| Formula | Space group | System | Theory | Result | observed |
|---|---|---|---|---|---|
| wurtzite cadmium telluride | - | +3% biaxial strain in the (0001) plane | r2SCAN+rVV10 | electron effective mass 0.08 m_0 | unstrained CdTe (cubic, F-43m): electron mass 0.096 m_e |
| alpha-silicon nitride | - | - | r²SCAN | atomic volume 10.4 Å^3/atom | volume 10.49 Å³/atom (diffraction) |
| MoSnO5 | Amm2, no. 38 | - | SevenNet-l3i5 (machine-learned potential) | lowest zone-center optical phonon frequency (negative if imaginary) -240.9 cm^-1 | - |
| K2As2SnS6 | P-3, no. 147 | - | HSE | calculated direct band gap 2.131 eV | - |